DFT results

ordered Sc0.5Al0.5N (space group P4/mmm), +1.6% biaxial strain in the (110) plane by PBEsol (remark: without LO-TO splitting) => highest-frequency Γ mode without LO–TO splitting 597 cm-1
ordered Mg0.5Cd0.5GeO3 (space group R3) by PET-OMAD-S (machine-learned potential) (remark: without LO-TO splitting) => highest-frequency Γ mode without LO–TO splitting 675 cm-1
aluminum nitride (AlN) (space group F-43m), +2% biaxial strain in the (111) plane by PBE+D3(BJ)-ATM (remark: without LO-TO splitting) => highest-frequency Γ mode without LO–TO splitting 637 cm-1 [measured: AlN (F-43m): highest zone-centre phonon = 646 cm⁻¹ (film, infrared spectroscopic ellipsometry)]
niobium tungsten oxide (NbWO5) (space group I4mm) by PET-OMat-S (machine-learned potential) (remark: without LO-TO splitting) => highest-frequency Γ mode without LO–TO splitting 920 cm-1
GeP, sheet, +2.25% biaxial strain in its plane by PET-OMAD-S (machine-learned potential) (remark: without LO-TO splitting) => highest-frequency Γ mode without LO–TO splitting 360 cm-1
SbNiO3 (space group R-3c) by MACE-MPA-0 (machine-learned potential) (remark: doubtful: it relaxed to a cell whose proportions differ from the given one's by over 8%; without LO-TO splitting) => highest-frequency Γ mode without LO–TO splitting 561 cm-1
WC-type VC, +2% biaxial strain in the (0001) plane by r2SCAN (remark: without LO-TO splitting) => highest-frequency Γ mode without LO–TO splitting 501 cm-1
Na4AsBr (space group I4/mmm), -3% biaxial strain in the (001) plane by LDA (remark: without LO-TO splitting) => highest-frequency Γ mode without LO–TO splitting 239 cm-1
ordered Cd0.5Zn0.5Te (space group R3m), at 1 GPa by PET-OMat-S (machine-learned potential) (remark: without LO-TO splitting) => highest-frequency Γ mode without LO–TO splitting 171 cm-1
Li2PbAl (space group P4/mmm) by PET-OMAD-S (machine-learned potential) (remark: without LO-TO splitting) => highest-frequency Γ mode without LO–TO splitting 343 cm-1
ordered Si0.5Ge0.25Sn0.25 (space group P3m1), -1.5% biaxial strain in the (0001) plane by GFN1-xTB (tight binding) (remark: without LO-TO splitting) => highest-frequency Γ mode without LO–TO splitting 377 cm-1
CsCl-type CoSi (space group Pm-3m) by MACE-MPA-0 (machine-learned potential) (remark: without LO-TO splitting) => highest-frequency Γ mode without LO–TO splitting 296 cm-1 [measured: CoSi (P213): highest zone-centre phonon = 420 cm⁻¹ (single crystal, infrared reflectivity)]
ZrSSe (space group P3m1), +2.4% uniaxial strain along [11-20], other dimensions held by optB88-vdW (remark: without LO-TO splitting) => highest-frequency Γ mode without LO–TO splitting 298 cm-1
Cu2KSe2 (space group I4/mmm) by PBEsol (remark: without LO-TO splitting) => highest-frequency Γ mode without LO–TO splitting 199 cm-1
Ti-Cu compound TiCu (space group P-6m2), -2.4% biaxial strain in the (0001) plane, other dimensions held by MACE-MPA-0 (machine-learned potential) (remark: without LO-TO splitting) => highest-frequency Γ mode without LO–TO splitting 249 cm-1
B1 NaBr, at 8 GPa by PBE (remark: without LO-TO splitting) => highest-frequency Γ mode without LO–TO splitting 209 cm-1 [measured: NaBr (Fm-3m): highest zone-centre phonon = 135 cm⁻¹ (film, far-infrared transmission)]